Computed values

[r2SCAN] hexagonal BeHf2B3 (#194): bulk modulus B0 = 222 GPa
[the learned potential PET-MAD] orthorhombic AlLi2RbF6 (#71): energy of the lowest competing structure found in a search relative to this crystal = -23 meV per atom
[HSE06] TlCuS (P4/nmm): computed band gap Eg = 0.66 eV
[r2SCAN] V2Ni7Ge (C2/m): computed band gap Eg = 0.00 eV
[r²SCAN+rVV10] LiHo(CN2)2 (Pbcn): volume per atom = 12.6 Å3/atom
[r2SCAN] orthorhombic LaLiCs2Sb2 (#72): formation energy = -0.87 eV per atom
[r2SCAN] triclinic V2Co3O9 (#2): magnetic moment per atom = 0.00 μB per atom
[r2SCAN] AgGaTe2 (Pna21): volume per atom = 30.7 Å3/atom [experiment: AgGaTe2 (I-42d): volume 29.51 Å³/atom (diffraction)]
[r2SCAN] tetragonal Ag3Zr4 (#139): formation energy = -0.10 eV per atom
[PBE] rhombohedral NaClF2 (#166): magnetic moment per atom = 0.00 μB per atom
[r²SCAN+U] triclinic FeCaF6 (#2): density = 3.16 g/cm3, formation energy with respect to competing phases = 15 meV per atom
[r2SCAN] tetragonal SnRb2I4Cl2 (#139): formation energy = -1.24 eV per atom
[r2SCAN] trigonal Mn4Li7N8 (#156) (remark: the magnetic order is undecided): largest atom-resolved magnetic moment = 2.65 μB, μ0M = 0.80 T, absolute spin polarisation at the Fermi level = 100 %, energy by which FM order is favored over the best competing order = 3 meV per magnetic atom
[r2SCAN] tetragonal RuVAs (#129): density = 8.43 g/cm3, cohesive energy per atom = 4.97 eV per atom, total density of states (TDOS) at EF = 0.428 per eV per atom
[r2SCAN] cubic AlMn3 (#225): bulk modulus B0 = 91 GPa
[PBE] rhombohedral Ni3CoCe2 (#166): shear modulus G = 41.8 GPa, E = 113 GPa
[r²SCAN+U] monoclinic RhNiOF7 (#12): formation energy = -1.63 eV per atom
[r²SCAN+rVV10] monoclinic SnPO4 (#5): formation energy = -2.15 eV per atom
[HSE06] tetragonal ZnHgO2 (#119): computed band gap Eg = 2.40 eV
[r2SCAN] rhombohedral Zr4EuS5 (#166) (remark: the magnetic order is undecided): magnetic moment per atom = 0.72 μB per atom
[r²SCAN+rVV10] rhombohedral Tl2ZrB2O6 (#166): formation energy = -2.48 eV per atom
[r²SCAN+U] hexagonal potassium vanadium trifluoride (KVF3) (#194): largest atom-resolved magnetic moment = 2.20 μB, μ0M = 0.00 T, energy by which FM order is favored over the best competing order = -96 meV per magnetic atom
[r2SCAN] tetragonal AlGaMn (#129): volume per atom = 14.5 Å3/atom
[G0W0 with the Wannier-Mott model (from r²SCAN)] orthorhombic Na4P2Se6 (#64) (remark: with the binding by the Wannier-Mott model): computed optical band gap (G0W0-BSE) = 3.58 eV